Calculated properties

Lu4B2O9 (P1) | DFT-PBE | volume 12.3 Å³ per atom
ordered CsGaTe1.5Se0.5 (Imm2) | DFT (r2SCAN) | volume 41.4 Å³ per atom
Cu2Pt2Ca3Si4 (Immm) | DFT (r2SCAN) | volume 18.6 Å³ per atom
Bi4IrI2 (I4/m) | r2SCAN+rVV10 | computed band gap 0.00 eV
BPO4 (P2/c) | DFT (r2SCAN) | net moment 0.00 μB per atom
Cr2CuSe4 (P-3m1) | DFT (r2SCAN) | net moment 0.73 μB per atom [expt.: Cr2CuSe4 (spinel, Fd-3m): saturation moment per atom = 0.706 μB (4 K)]
ScPd2Tl (Fm-3m) | DFT (r2SCAN) | energy of formation -0.66 eV per atom
GdOsSi (P4/nmm) | DFT (r2SCAN) | energy of formation -0.70 eV per atom
AlAsO3 (Pnma) | r2SCAN+D4 | net moment 0.00 μB per atom
ZrCs2F6 (P-3m1) | r2SCANh | energy of formation -3.73 eV per atom
CoSr2H5 (I4mm), start: HSE06 | derived from G₀W₀@HSE06 | narrowing of HSE06's gap by G0W0 -0.61 eV
VAgCl6 (P42/m) | r2SCAN+rVV10 | net moment 0.00 μB per atom
Sr2Se2O7 (P-1) | DD-r2SCANH with spin-orbit coupling | computed band gap 7.47 eV
Pt2HgI6 (C2/m) | DD-r2SCANH with spin-orbit coupling | computed band gap 2.06 eV
SnRhMn (P63/mmc) | DFT (r2SCAN) | energy of formation -0.40 eV per atom
Au7CaSi2 (Cmmm) | DFT (r2SCAN) | volume 18.2 Å³ per atom
Ba2As (Pnma) | r2SCAN+rVV10 | largest atomic moment 0.17 μB | magnetisation 0.10 T | size of the spin polarisation at Fermi level 48 % | lead of parallel spins over the best other order 57 meV per magnetic atom
W2LuNaO8 (C2/c) | DFT (r2SCAN) | energy of formation -2.71 eV per atom
OsNaO3 (P21/m) | DFT-PBEsol | density 8.02 g/cm³ | states at Fermi level 0.26 per eV per atom
Al16Ba5S29 (P1) | HSEsol | energy of formation -1.48 eV per atom
BaNa2GeO4 (I-42m) | DFT (r2SCAN) | net moment 0.00 μB per atom
SnSr2BaS4 (P4/mmm) | DFT (r2SCAN) | net moment 0.00 μB per atom
HgB2O3F2 (P31m) | r2SCAN+rVV10 | net moment 0.00 μB per atom
EuBeSbO5 (C2/c) | the Hubbard-I limit (on PBEsol, with multiplets scaled to measurement) | charge-transfer energy from the filled bands to the 4f shell 3.2 eV | valence of the lanthanide in the Hubbard-I limit 3